DFT (PBE) predicts that SrNiGe (space group Pnma, #62) has a formation enthalpy of -0.52 eV/atom.
DFT (PBEsol) gives HfZrTi2Si4 (space group Pm, #6) a formation enthalpy of -0.88 eV/atom.
DFT (PBEsol) predicts that Sb3AsS3 (space group R3m) has a formation enthalpy of -0.07 eV/atom.
PW91 gives AuBiTe2 (space group P3m1) (remark: doubtful: it includes the strain energy of another functional's geometry) a formation enthalpy of -0.01 eV/atom.
DFT-LDA gives Sr2LaNbO6 (space group P4/mmm, #123) a formation enthalpy of -3.05 eV/atom.
MACE-MPA-0 (machine-learned potential) predicts that Y2Ni3SbCl (space group R3m) has a formation enthalpy of -0.55 eV/atom.
DFT (PBEsol) gives CdGeTi2O6 (space group R3, #146) (remark: doubtful: it includes the strain energy of another functional's geometry) a formation enthalpy of -2.30 eV/atom.
DFT (PBE) predicts that VGeSi (space group I4mm) (remark: doubtful: it includes the strain energy of another functional's geometry) has a formation enthalpy of -0.23 eV/atom.
optB88-vdW predicts that TaNb4N5 (space group C2/m, #12) has a formation enthalpy of -1.39 eV/atom.
vdW-DF gives Pb3ZrNb2O9 (space group Pmm2, #25) (remark: doubtful: it includes the strain energy of another functional's geometry) a formation enthalpy of -2.36 eV/atom.
revPBE gives Ti2V (space group P-6m2, #187) (remark: doubtful: it includes the strain energy of another functional's geometry) a formation enthalpy of 0.11 eV/atom.
In the lab, KTaO3 (Pm-3m) shows a formation enthalpy of -1408 kJ/mol (perovskite, powder, calorimetry). DFT-LDA gives cubic KTaO3 (initial structure: P4/mbm) a formation enthalpy of -3.18 eV/atom.
DFT-LDA predicts that MgSn3O4 (space group Cm, #8) (remark: doubtful: it includes the strain energy of another functional's geometry) has a formation enthalpy of -1.69 eV/atom.
Experiment gives ZnS (phase not stated) a formation enthalpy of -1.05 eV/atom (298 K). DFT (PBEsol) predicts that ZnS (space group P63/mmc, #194) (remark: doubtful: it includes the strain energy of another functional's geometry) has a formation enthalpy of -0.53 eV/atom.
DFT-LDA predicts that In2GaBAs4 (space group Pm) (remark: doubtful: it includes the strain energy of another functional's geometry) has a formation enthalpy of -0.01 eV/atom.
r2SCAN meta-GGA gives TaMo (space group Cmmm) (remark: doubtful: it includes the strain energy of another functional's geometry) a formation enthalpy of -0.10 eV/atom.